Computed values

Compound	Space group	Theory	Remark	Result	experiment
α-Al(110) on top of trigonal La₂O₂S(0001), fit 3	-	r²SCAN+rVV10 with HSE06 band edges	this method failed a lab check: a barrier's change between two metals on one substrate	electron barrier 0.790 eV; hole barrier 3.29 eV	-
P42/nmc ZrO2(001) on Ia-3 Sc2O3(100)	-	r²SCAN+rVV10	-	work of separation 1.89 J/m²; shortest distance across 2.12 Å; interface dipole 0.487 eV	-
Hf6CoGe2	P-62m	r²SCAN	-	shear modulus 70 GPa; Young's modulus 180 GPa	-
rock-salt KF(100)/delafossite CuCrO₂(1-102) interface	-	r²SCAN+rVV10 with HSE06 band edges	-	valence offset (film less substrate) -4.40 eV; conduction offset (film less substrate) 0.740 eV	-
ZrO₂–AlCa interface	-	r²SCAN with HSE06 band edges	a learned potential made the glass; doubtful	hole barrier 4.34 eV	-
Immm V3B4(001) on Pm-3m SrTiO3(100)	-	r²SCAN+rVV10	-	shortest distance across 1.87 Å; interface dipole -0.177 eV	-
W(110) coating on CaF₂(110) (fluorite structure)	-	r²SCAN+rVV10	this method failed a lab check: a work of adhesion's change between two substrates	work of separation 0.730 J/m²; work of adhesion (at most twice the metal's surface energy) 0.726 J/m²; contact angle 145 degrees	-
rhombohedral MoS₂(0001)/hexagonal InN(11-20) interface	-	r²SCAN+rVV10	-	work of separation 0.448 J/m²; shortest distance across 2.96 Å; interface dipole -0.267 eV	-
body-centered tetragonal In(101)/zinc-blende ZnTe(110) interface	-	r²SCAN+rVV10	this method failed a lab check: work of separation	work of separation 0.424 J/m²	-
bcc Mo(100) on top of tetragonal HfO₂(001)	-	r²SCAN+rVV10 with HSE06 band edges	this method failed a lab check: a barrier's change between two metals on one substrate	electron barrier 1.77 eV; hole barrier 4.53 eV	-
AlMn₂W₃	#164	r²SCAN	-	largest atomic moment 3.08 μB; magnetisation 0.64 T; size of the spin polarisation at Fermi level 33 %; lead of parallel spins over the best other order 88 meV per magnetic atom	-
P63/mmc C(0001) on I4/mmm PbF4(001)	-	r²SCAN+rVV10	this method failed a lab check: work of separation	work of separation 0.436 J/m²	-
tetragonal HfO₂(101)/trigonal Hf₂N₂S(0001) interface	-	r²SCAN+rVV10	-	work of separation 2.94 J/m²; shortest distance across 2.05 Å; interface dipole 0.182 eV	-
Be2SiC2	P42/nmc	HSE06	-	computed least direct gap 1.91 eV	-
hexagonal Zr(0001)/hexagonal Hf₂S(0001) interface, fit 3	-	r²SCAN+rVV10	-	work of separation 4.43 J/m²; shortest distance across 2.64 Å; contact potential -1.76 eV	-
Al0.0625Ga0.9375As0.4375Sb0.5625/In0.75Al0.25As on InP(001)	-	HSE06+SOC	-	electron barrier from the first layer into the second -0.375 eV; hole barrier from the first layer into the second 0.476 eV; computed first layer's gap 0.777 eV; computed second layer's gap 0.878 eV	-
C-type Dy₂O₃(110)/tetragonal ZrO₂(100) interface	-	r²SCAN+rVV10	-	work of separation 3.14 J/m²; shortest distance across 2.09 Å; interface dipole -1.14 eV	-
Ga₁₅InCdHg₇O₃₂	#160	r²SCAN+rVV10	-	density 8.07 g/cm³; energy above competing phases 36 meV/atom; cohesive energy 4.25 eV/atom	-
Fm-3m LiCl(100) on Fm-3m Mg2Ge(110), fit 2	-	r²SCAN+rVV10	-	work of separation 0.393 J/m²; shortest distance across 2.51 Å; interface dipole -0.537 eV	-
RuNiTa₂	#225	r²SCAN	the crystal is unstable	energy given off on taking up solid Al 4.72 eV per Al atom	-
D023 Al₃Hf	#139	revTPSS	-	formation energy -0.42 eV/atom	formation enthalpy = -148 kJ/mol, or -0.384 eV per atom (give or take 0.021, at 300 K, by direct drop calorimetry)
WC-type MoP(0001)/hexagonal ZnO(0001)A interface	-	r²SCAN+rVV10	-	shortest distance across 2.06 Å; interface dipole -0.584 eV	-
Pnma GdGaO3(110) on P63mc GaN(10-10)	-	r²SCAN+rVV10 with HSE06 band edges	4f levels left out	valence offset (film less substrate) -1.78 eV; conduction offset (film less substrate) 0.841 eV	-
hexagonal CdSe(0001)A/rhombohedral Bi₂GeTe₄(0001) interface	-	r²SCAN+rVV10 with HSE06 band edges	-	valence offset (film less substrate) -0.116 eV; conduction offset (film less substrate) 0.998 eV	-
CsCl-type TmTl(100) on top of cubic MnSe(100)	-	r²SCAN+rVV10 with HSE06 band edges	this method failed a lab check: a barrier's change between two metals on one substrate; 4f levels left out	electron barrier 0.711 eV; hole barrier 1.49 eV	-
Cd3TeS2	Fdd2	r²SCAN+rVV10	-	volume 27.9 Å³/atom	-
γ-Li₃PO₄(100)/orthorhombic ScAlN₂(100) [wurtzite (11-20)] interface	-	r²SCAN+rVV10 with HSE06 band edges	-	valence offset (film less substrate) -1.88 eV; conduction offset (film less substrate) 1.88 eV	-
fcc Cu(111) on top of orthorhombic BiF₃(010)	-	r²SCAN+rVV10 with HSE06 band edges	this method failed a lab check: a barrier's change between two metals on one substrate	hole barrier 4.21 eV	-
Fm-3m LaS(100) on C2/m TiO(20-1)	-	r²SCAN+rVV10	-	work of separation 1.15 J/m²; shortest distance across 2.64 Å; contact potential -0.478 eV	-
Cmce Ga(111) on F-43m InAs(110)	-	r²SCAN+rVV10	-	shortest distance across 2.43 Å; interface dipole -0.359 eV	-
V(110) coating on CaF₂(110) (fluorite structure)	-	r²SCAN+rVV10 with HSE06 band edges	-	electron barrier 2.88 eV	-
Ni(001) coating on GeO₂(110) (rutile structure)	-	r²SCAN+rVV10	this method failed a lab check: a work of adhesion's change between two substrates	work of separation 1.89 J/m²; work of adhesion (at most twice the metal's surface energy) 1.89 J/m²; contact angle 111 degrees	-